DFT results

* trigonal S1 Se1 Te2 Ti2 (P3m1, trigonal), under biaxial strain of -3.6% in the (0001) plane, other dimensions fixed: rVV10 DOS within ~0.2 eV of E<sub>F</sub> 0.504 states/eV per atom, strain energy E<sub>s</sub> 24.89 meV atom⁻¹, average of the two in-plane principal stresses (tension taken as positive) -4.714 GPa
* Co2FeAl (Fm-3m), -0.75% uniaxial strain along [111]: DFT (r2SCAN) DOS within ~0.2 eV of E<sub>F</sub> 0.274 states/eV per atom, mean carrier speed at the Fermi energy 6.123 10⁵ m/s, spin polarization near the Fermi level 36.50 %, maximum site-projected spin moment 2.943 Bohr magnetons, strain energy E<sub>s</sub> 0.744 meV atom⁻¹, uniaxial tensile stress (negative in compression) -2.922 GPa [experimental value: CoFe0.5Al0.5 (Pm-3m): ordered moment = 2.68 μB (film, 10 nm, for Fe, 300 K, XMCD sum rules)]
* NiCu2 (I4/mmm), -1.6% uniaxial strain along [110]: hybrid DFT (HSE06) DOS within ~0.2 eV of E<sub>F</sub> 0.360 states/eV per atom, mean carrier speed at the Fermi energy 8.359 10⁵ m/s, strain energy E<sub>s</sub> 0.704 meV atom⁻¹, uniaxial tensile stress (negative in compression) -1.224 GPa
* orthorhombic Ag1 Ca2 Rh2 (Immm, orthorhombic): DFT (PBEsol) DOS within ~0.2 eV of E<sub>F</sub> 0.835 states/eV per atom, Voigt–Reuss–Hill shear modulus 30.16 GPa, VRH Young's modulus 80.76 GPa, ν<sub>H</sub> 0.339, longitudinal sound velocity v<sub>l</sub> (polycrystalline) 4.404 km/s, polycrystalline transverse sound velocity 2.175 km/s
* tetragonal Ag1 Al2 Li1 (P4/mmm, tetragonal), using the PdAgAl<sub>2</sub> cell parameters: DFT (PBEsol) DOS within ~0.2 eV of E<sub>F</sub> 0.289 states/eV per atom, mean carrier speed at the Fermi energy 8.872 10⁵ m/s, ħω_p (directional average) 6.823 eV, unscreened plasma energy in the basal plane 6.520 eV, Drude plasma energy ħω_p along the c axis 7.391 eV, direction-averaged resistivity scaling figure of merit (ρ<sub>0λ</sub>) 10.55 10⁻¹⁶ Ω m²
* SnHg3Se2Te2 (Fmm2): hybrid DFT (HSE06) DOS within ~0.2 eV of E<sub>F</sub> 0.259 states/eV per atom
* orthorhombic Pt1 Ta4 (Fmmm, orthorhombic): DFT (PBEsol) DOS within ~0.2 eV of E<sub>F</sub> 1.056 states/eV per atom, Voigt–Reuss–Hill shear modulus 51.75 GPa, VRH Young's modulus 144.2 GPa, ν<sub>H</sub> 0.393, longitudinal sound velocity v<sub>l</sub> (polycrystalline) 4.056 km/s, polycrystalline transverse sound velocity 1.702 km/s
* tetragonal Al1 Ir2 Mn1 Y1 (I-4m2, tetragonal): DFT (PBEsol) (remark: not the ground state) DOS within ~0.2 eV of E<sub>F</sub> 0.855 states/eV per atom, spin polarization near the Fermi level 22.07 %, Voigt–Reuss–Hill shear modulus 33.72 GPa, VRH Young's modulus 93.92 GPa, elastic stiffness coefficient c<sub>11</sub> 182.7 GPa, elastic stiffness coefficient c<sub>12</sub> 109.9 GPa
* tetragonal Ag1 Lu2 Pd1 (P4/mmm, tetragonal): DFT (LDA) (remark: doubtful) DOS within ~0.2 eV of E<sub>F</sub> 0.579 states/eV per atom, mean carrier speed at the Fermi energy 6.474 10⁵ m/s
* CuO (P42/mmc): MS-B86bl DOS within ~0.2 eV of E<sub>F</sub> 0.535 states/eV per atom, mean carrier speed at the Fermi energy 3.086 10⁵ m/s
* hexagonal Cd1 Si1 Sr1 (P6<sub>3</sub>/mmc, hexagonal), using the SrAgSi cell parameters: optPBE-vdW DOS within ~0.2 eV of E<sub>F</sub> 0.280 states/eV per atom
* tetragonal Cu3 Mg4 Rh1 (P4/mmm, tetragonal): DFT (r2SCAN) DOS within ~0.2 eV of E<sub>F</sub> 0.408 states/eV per atom